With DFT (r2SCAN), we obtain for the (10-10) Sr2PtO4 surface (space group P-62m) a surface energy of 1.1 J/m2.
Calculations on Li7YZr2N6 (space group P-31m) with hybrid DFT (HSE06) yield a theoretical least direct gap of 3.29 eV and a theoretical band gap with spin-orbit coupling of 2.61 eV.
With DFT (r2SCAN), we obtain for NaGdZn6Ni8(CN)32 (space group I-4) (remark: the magnetic order is undecided) a largest atomic moment of 6.86 μB, a magnetisation of 0.05 T and a lead of parallel spins over the best other order of 0.0 meV per magnetic atom.
Calculations on Ti2NbAu2B4 (space group P-3) with r2SCAN, Reuss's bound at 300 K yield a Reuss bulk modulus at 300 K by r2SCAN of 188.4 GPa.
With r2SCAN+rVV10, we obtain for the (121) surface of Mg5InAl9Te20 (space group I-4) (remark: may be polar) a surface energy of 0.6 J/m2.
Calculations on CaVO2 (space group R-3m) (start: r²SCAN) with DFT (r2SCAN) yield a band gap of the r2SCAN run from which G0W0 starts of 2.01 eV.
Calculations on ordered In0.5Ga0.5N (space group P-4m2) with DFT (r2SCAN) yield a formation energy of -0.3 eV/atom.
With DFT (r2SCAN), we obtain for Ru10Ir17 (space group F-43m) a net magnetic moment of 0.0 μB/atom.
With hybrid DFT (HSE06), we obtain for SiB38N37 (space group P3) a theoretical band gap of 2.0 eV.
With DFT (r2SCAN), we obtain for NaHf4N5 (space group R-3m) a formation energy of -1.7 eV/atom.
With DFT (r2SCAN), we obtain for LaFeSi2 (space group Cmcm) a volume of 19 Å³/atom.
With hybrid DFT (HSE06), we obtain for L21 Ni2CuSn an energy above competing phases of 16 meV/atom.
With DFT (r2SCAN), we obtain for B3P (space group Pa-3) a net magnetic moment of 0.0 μB/atom.
With DFT (r2SCAN), we obtain for Nb2BN (space group Cmcm) a shear modulus of 188 GPa and a Young's modulus of 467 GPa.
Measurements on TaS2 (phase not stated) find a density of 6.86 g/cm³. With optB86b-vdW, we obtain for 4Hb-tantalum disulfide (space group P63/mmc) a density of 7.14 g/cm³, an energy above competing phases of -5 meV/atom and a states at Fermi level of 0.53 per eV per atom.
Calculations on CdCO3·H2O (space group C2/c) with hybrid DFT (HSE06) yield a theoretical least direct gap of 4.79 eV.
Experiment gives SrSnO3 (Pnma) a volume of 13.07 Å³/atom (diffraction). Calculations on tetragonal strontium stannate with r2SCANh yield a volume of 13 Å³/atom.
Calculations on Mg7CdWO4(SO4)7 (space group Cm) with r2SCAN0 yield a density of 3.65 g/cm³ and an energy above competing phases of 21 meV/atom.
Calculations on Pd2Cu9Au2Zn3Sb2 (space group P4mm) with DFT (r2SCAN) yield a volume of 14 Å³/atom.
Calculations on Hf5Re3Hg3 (space group P4/mmm) with DFT (r2SCAN) yield a volume of 19 Å³/atom.
Calculations on Ba2PtSi2O7 (space group P-421m) with r2SCAN+rVV10 yield a theoretical band gap of 2.1 eV.
Calculations on Ca3C16I2 (space group R-3m) with r2SCAN+rVV10 yield a formation energy of -0.3 eV/atom.
Calculations on RhSnCl5 (space group P212121) with hybrid DFT (HSE06) yield a theoretical band gap of 3.3 eV.
With DFT (r2SCAN), we obtain for ordered CoSe0.5S1.5 (space group R-3) a shear modulus of 63 GPa and a Young's modulus of 158 GPa.